Simulation summary

β-PbO2 in P42/mnm (-2% uniaxial strain along [001]) was studied in PW91, where its average volume per atom equals 15.3 Å³ per atom. Measurements on unstrained PbO2 (P42/mnm) find a volume of 13.88 Å³/atom (diffraction).